Hf3TiS2Se6 (#12), neutral Se_S, 36-atom cell by HSE06+D3(BJ) => computed widest gap near the Fermi level 0.789 eV, computed gap between filled and empty levels 0.789 eV
geikielite (MgTiO3), Pb_Mg, 1 in 8 by HSE06 hybrid DFT => computed widest gap near the Fermi level 3.427 eV, computed gap between filled and empty levels 3.427 eV [measured: undoped MgTiO3 (geikielite, R-3): band gap = 3.7 eV]
Ga3Al2P2As3 (#5) by HSE06 hybrid DFT => computed widest gap near the Fermi level 2.141 eV, computed gap between filled and empty levels 2.141 eV
K2LiSb (Cmcm), neutral Li vacancy, 32-atom cell by HSE06 hybrid DFT => computed widest gap near the Fermi level 0.843 eV, computed gap between filled and empty levels 0.000 eV
magnesium cadmium zinc oxide (Mg2CdZn5O8) (#160), neutral Cu_i, 48-atom cell by N12 => computed widest gap near the Fermi level 0.209 eV, computed gap between filled and empty levels 0.000 eV
barium lanthanum niobium oxide (Ba2LaNbO6) (#12), Bi_Nb, 1 in 4 by DFT (PBEsol) => computed widest gap near the Fermi level 2.363 eV, computed gap between filled and empty levels 2.363 eV
H2CuSe2O6 (P21/c), Li substituting for Cu, 1 in 4 by r2SCAN meta-GGA (remark: not the ground state) => computed widest gap near the Fermi level 2.303 eV, computed gap between filled and empty levels 0.000 eV
chalcopyrite CuInSe2 (I-42d), As substituting for Se, 1 in 16 by HSE06 hybrid DFT => computed widest gap near the Fermi level 0.569 eV, computed gap between filled and empty levels 0.000 eV [measured: undoped CuInSe2 (I-42d): band gap = 1.0 eV]
ZnSnSi2O7 (#15) by DFT-LDA => computed widest gap near the Fermi level 2.849 eV, computed gap between filled and empty levels 2.849 eV
GeSi4O10 (#22) by r2SCAN meta-GGA => computed widest gap near the Fermi level 5.893 eV, computed gap between filled and empty levels 5.893 eV
calcium lead bromide (Ca2PbBr6), neutral V_Ca in a sheet, 27-atom cell by HSE06 hybrid DFT => computed widest gap near the Fermi level 3.067 eV, computed gap between filled and empty levels 1.227 eV
pyrite-type MgO2, Na_Mg, 1 in 16 by r2SCAN+D3(BJ)-ATM => computed widest gap near the Fermi level 4.498 eV, computed gap between filled and empty levels 0.000 eV [measured: MgO2 (Pa-3): optical gap = 4.41 eV (nanostructure, UV-Vis absorption)]
BaHBr2 (#10), Sr_Ba (10-fold site), 1 in 8 by r2SCAN meta-GGA => computed widest gap near the Fermi level 5.197 eV, computed gap between filled and empty levels 5.197 eV
Pb2Sn8Se5Te5 (#1), neutral V_Te (site 3 of 5), 40-atom cell by HSE06 hybrid DFT => computed widest gap near the Fermi level 0.374 eV, computed gap between filled and empty levels 0.374 eV
orthorhombic antiperovskite Ba3SiO, neutral Cu_i, 40-atom cell by DFT (PBEsol) => computed widest gap near the Fermi level 0.206 eV, computed gap between filled and empty levels 0.000 eV [measured: undoped Ba3SiO (orthorhombic inverse perovskite, Pnma): band gap = 0.62 eV (ceramic, 300 K, diffuse reflectance)]
NiWO4 (P2/c), As substituting for W, 25% As by HSE06 hybrid DFT (remark: not the ground state) => computed widest gap near the Fermi level 2.051 eV, computed gap between filled and empty levels 0.424 eV, net spin moment of the cell 7 μB, largest spin moment on one atom 1.735 μB [measured: NiWO4 (P2/c): optical gap = 3.0 eV (from a Tauc plot that assumes an indirect gap, at room temperature, by optical absorption, on a platelet of compacted powder)]
Ca2Ga2O5 (Ima2), S substituting for O (6-fold site), 1 in 20 by HSE06 hybrid DFT => computed widest gap near the Fermi level 3.369 eV, computed gap between filled and empty levels 3.369 eV
Ga3NAs2 (#20), Ge_Ga (next to 2 N), 1 in 12 by TASK => computed widest gap near the Fermi level 0.739 eV, computed gap between filled and empty levels 0.000 eV
Bi3Sb3S4Te5 (#1), Pb_Bi (next to 3 S and 3 Te), 1 in 6 by HSE06+D3(BJ) => computed widest gap near the Fermi level 0.738 eV, computed gap between filled and empty levels 0.000 eV
magnesium actinium oxide (MgAc2O4) (#139) by DFT-LDA => computed widest gap near the Fermi level 2.372 eV, computed gap between filled and empty levels 2.372 eV
hafnium tin sulfide (Hf2SnS6), neutral V_Hf in a sheet, 36-atom cell by HISS => computed widest gap near the Fermi level 2.080 eV, computed gap between filled and empty levels 2.080 eV
potassium iridium oxide (K3Ir2O6) (#148), neutral V_Ir (site 2 of 3), 44-atom cell by HSE06 hybrid DFT => computed widest gap near the Fermi level 1.202 eV, computed gap between filled and empty levels 1.202 eV, net spin moment of the cell 3 μB
silver indium gallium oxide (Ag2InGaO4) (#164), Se_O (next to 1 Ag and 3 Ga), 1 in 16 by GAM => computed widest gap near the Fermi level 0.465 eV, computed gap between filled and empty levels 0.465 eV
scheelite-type SrMoO4 (I41/a) by evGW0@r2SCAN => computed widest gap near the Fermi level 6.338 eV, computed gap between filled and empty levels 6.338 eV